Simulation summary

- HfW [Cmmm], (100) surface, 10.0 Å film: PBE work function Φ 3.7 eV
- hexagonal MgSe₂ [#194], P_Se center, site fraction 1/16: rSCAN DOS within ~0.4 eV of EF 0.213 states/eV per atom
- hexagonal TaAs [#187]: PBEsol DOS within ~0.4 eV of EF 0.171 states/eV per atom
- orthorhombic Au₂O₃ [#43], Hᵢ× center, Au-rich case, periodic cell with 30 atoms: PET-OMAD-S+D3(BJ) (machine-learned potential) ΔEf -1.0 eV
- trigonal MgBeO₂(112̄0) surface [#156], slab thickness = 4.5 Å: PBE (remark: doubtful: it includes the strain energy of another functional's geometry) surface formation energy 0.8 J m-2
- rutile MgF₂(001) surface [#136], slab thickness = 7.5 Å: r2SCAN calculated minimum direct band gap 6.913 eV [lab value: bulk MgF2 (P42/mnm): band gap = 12.0 eV]
- RhCuAl2 [P4/mmm], Hg substituting for Al, 1 in 16: PBEsol DOS within ~0.4 eV of EF 0.318 states/eV per atom
- Ga-I: LDA (remark: doubtful) mean magnitude of the group velocity on the Fermi surface 7.206 10⁵ m/s
- rhombohedral Sn₂SbCl [#166], Br_Cl center, site fraction 1/7: LDA calculated E_gap (HOMO-LUMO) 0.000 eV
- monoclinic In₃Al₂As₄Sb [#8]: PBEsol cell parameter a 14.09 Å, length of lattice vector b 4.253 Å, lattice parameter c 10.37 Å, crystallographic density Dx 5.030 g cm⁻³, nearest-neighbor distance averaged over all atoms 2.548 Å, angle between the a and c axes of the conventional cell 119.4 deg
- monoclinic Li₂ZnSi₃ [#8], In_Si center (next to 3 Li and 4 Si), site fraction 1/12: PET-OMAD-S (machine-learned potential) substitution energy 0.0 eV
- trigonal Ga₂AlN₃ [#156], Si_Ga center (site 2 of 2), site fraction 1/8: PBE substitution energy 0.3 eV
- rhombohedral ordered AlP₀.₅As₀.₅(112̄0) surface [#160], slab thickness = 6.0 Å: HSE06@PBE calculated VBM–CBM gap 1.0 eV
- cubic ordered Cd₀.₂₅Zn₀.₇₅S [#215]: PBE0@PBE calculated largest Eg near the Fermi energy 3.458 eV, calculated E_gap (HOMO-LUMO) 3.458 eV [lab value: Cd0.25Zn0.75S (alloy, P63mc): band gap = 3.2 eV (film, optical absorption)]
- Si, Fᵢ× center, pure-element reservoirs, 32-atom supercell: PBE ΔEf -1.4 eV
- rhombohedral K₅CuSb₂ [#166], Pb_Cu center, (0001) biaxial strain ε∥ = +1.2% (ordered-cell indexing), 25% Pb: HSE03 total spin moment per cell 1 Bohr magnetons, largest atomic spin magnetic moment 0.191 Bohr magnetons